First-principles data

With GGA-PBE, we obtain for Bi4Re2CaSr (space group P4mm, no. 99) (constrained to the SrCaMn2Bi4 lattice) a mean distance to the closest neighbouring atom of 3.072 Å and a mean bond length between the Re site and its 4 nearest neighbours of 2.816 Å.

Calculations on Ni3PdSi4 (space group Pm, no. 6) with GGA-PBE yield an electronic DOS in a window of about ±0.2 eV centered on the Fermi energy of 0.262 states/eV per atom.

With GGA-PBE, we obtain for Zn2MnMg3O6 (space group P3m1, no. 156) (P3m1 configuration, 25% heteroatomic pairs) (remark: not the ground state) a net spin moment of 0.41 μB/atom.

With GGA-PBEsol, we obtain for AlTiBi2O6 (space group Amm2, no. 38) (+2% [010] uniaxial strain) a unit cell dimension a of 7.670 Å, a b-axis length of 5.588 Å, a c of 5.575 Å, a density of 8.184 g/cm³, a mean distance to the closest neighbouring atom of 1.957 Å and a minimum distance from O to its nearest neighbors of 1.860 Å.

Calculations on NiMn2K3O6 (space group P-1, no. 2) with PBE+U yield an enthalpy of formation of -1.74 eV atom⁻¹.

With DFT-LDA, we obtain for a sheet of MoTe2 a minimum optical phonon frequency ω_min at the Γ point (imaginary modes negative) of 119.9 cm⁻¹.

With GGA-PBE, we obtain for Zr2BiKO6 (space group Amm2, no. 38) a harmonic mean of the directional hole effective masses of 1.780 mₑ.

With PBE+D3(BJ), we obtain for B8N6PAs (space group Pmm2, no. 25) (external pressure of 3 GPa) a unit cell dimension a of 2.683 Å, a b-axis length of 12.34 Å, a c of 4.767 Å, a density of 2.908 g/cm³, a mean distance to the closest neighbouring atom of 1.518 Å and a minimum distance from N to its nearest neighbors of 1.354 Å.

With GW (G₀W₀@PBE), we obtain for PbCsBrCl2 perovskite (space group P4/mmm, no. 123) (+2.25% [001] uniaxial strain) a computed Eg^dir of 2.697 eV. In experiments on unstrained PbCsBrCl2 (alloy, Pnma), the band gap is 2.88 eV.

Calculations on PtIrW2 (space group Pmm2, no. 25) with r²SCAN yield an electronic DOS in a window of about ±0.2 eV centered on the Fermi energy of 0.482 states/eV per atom and a mean Fermi velocity ⟨vF⟩ of 5.522 10⁵ m/s.

Calculations on Fe2In2K2O7 (space group P-31m, no. 162) with PBE+U yield a largest local magnetic moment (spin contribution) of 4.180 Bohr magnetons.

Calculations on TaYO4 (space group P-4m2, no. 115) with GGA-PBE yield an enthalpy of formation of -3.03 eV atom⁻¹. Experiment gives TaYO4 (M' monoclinic, P2/c) a formation enthalpy of -2067 kJ/mol (powder, 298 K, oxide melt solution calorimetry with literature oxide enthalpies).

Calculations on AlScO3 (space group R3c, no. 161) with GGA-PBE yield a density of 3.963 g/cm³, a mean distance to the closest neighbouring atom of 1.928 Å, a unit cell dimension a of 5.111 Å, a c of 13.32 Å and a mean bond length between the Sc site and its 6 nearest neighbours of 2.142 Å. Experimentally, AlScO3 (perovskite, Pnma) has a density of 4.28 g/cm³.

With GGA-PBEsol, we obtain for Ti5CN4 (space group R-3m, no. 166) (+2% (0001) biaxial strain, out-of-plane dimension fixed) an electronic DOS in a window of about ±0.2 eV centered on the Fermi energy of 0.394 states/eV per atom, an E(ε) − E(0) of 15.67 meV/atom and a direction-averaged in-plane stress σip (positive for tension) of 12.95 GPa.

Calculations on theta-Ni2Si (space group P63/mmc) (at 15 GPa) with PET-OMat-S (machine-learned potential) yield a cell volume per atom of 10.3 Å^3/atom. Experimentally, Ni2Si (P63/mmc) at ambient pressure has a volume of 10.51 Å³/atom (diffraction).

Calculations on ordered PdGe0.5Si0.5 (space group P4/mmm, no. 123) (external pressure of 8 GPa) with rSCAN yield an electronic DOS in a window of about ±0.2 eV centered on the Fermi energy of 0.418 states/eV per atom and a mean Fermi velocity ⟨vF⟩ of 7.667 10⁵ m/s.